| formula | symmetry | system | measured | functional | remark | atomic volume [A^3/atom] |
|---|---|---|---|---|---|---|
| rhombohedral La₂ZnPtO₆ (lanthanum zinc platinum oxide) | R-3 | - | - | PET-OMat-S (machine-learned potential) | - | 12.9 |
| tetragonal intermetallic Ti₃Mo₂Co | P4/mmm | - | - | PET-OMat-S (machine-learned potential) | - | 14.9 |
| tetragonal NaCd₂GaO₄ (sodium cadmium gallium oxide) | I-42m | - | - | WC | doubtful: it relaxed to a cell whose proportions differ from the given one's by over 8% | 14.5 |
| CaRuZn | Imma | - | - | HSE06 | - | 18.2 |
| NaN3 | C2/m | - | - | PBEsol | - | 14.5 |
| Sn2Ge3S2Te3 | Cm | - | - | PET-MAD-S 1.6 (machine-learned potential) | - | 27.3 |
| trigonal HfSnS₄ (hafnium tin sulfide) | P3m1 | - | - | PET-OMat-S+D3(BJ) (machine-learned potential) | - | 22.2 |
| rhombohedral intermetallic NbAl₃ | R-3m | - | - | r2SCAN | - | 15.6 |
| tetragonal ordered In₀.₆Al₀.₄N | I-4m2 | - | - | PET-OMat-S (machine-learned potential) | - | 13.7 |
| VRuPtAu | Pmmm | -3% biaxial strain in the (100) plane | - | SOGGA | - | 13.9 |
| trigonal NaLi₂LaP₂ (sodium lithium lanthanum phosphide) | P-3m1 | - | - | PBEsol | - | 18.6 |
| tetragonal GaAl₂N₂As | I-4m2 | - | - | MS1 | - | 14.3 |
| CsScS2 | P63/mmc | at 6 GPa | - | r2SCAN+D3(BJ)-ATM | - | 23.2 |
| cubic intermetallic Pd₃Ga | Pm-3m | - | - | MACE-MPA-0 (machine-learned potential) | - | 15.3 |
| monoclinic In₆P₃Sb₂As | C2/m | - | - | GAM | - | 25.7 |
| monoclinic NaLiZrSe₃ (sodium lithium zirconium selenide) | C2/m | +0.8% biaxial strain in the (001) plane | - | PBEsol | - | 22.0 |
| Y2PtGa | Amm2 | - | - | PBEsol | - | 22.1 |
| tetragonal Cd₄HgSeTe₄ | I-4 | +1.2% uniaxial strain along [110] | - | PET-MAD-S 1.6 (machine-learned potential) | - | 34.0 |
| ZrCu2Si2 | Fmmm | - | - | LDA | - | 13.8 |
| tetragonal intermetallic Sc₃Pd₂Zn | P4/mmm | - | - | PET-OMat-S (machine-learned potential) | - | 18.4 |
| trigonal ZrPt₂S₂Te₄ | P3m1 | +0.75% biaxial strain in the (0001) plane | - | rVV10 | - | 25.3 |
| L12 CrPt₃ | - | - | volume 14.52 Å³/atom (diffraction) | HSE06 | - | 14.8 |
| hexagonal Nb₃AlC₂ (niobium aluminum carbide) | P6₃/mmc | - | - | HISS | - | 13.1 |
| orthorhombic Cd₂MgSeTe₂ | Imm2 | - | - | r2SCAN+D4+SOC | - | 31.9 |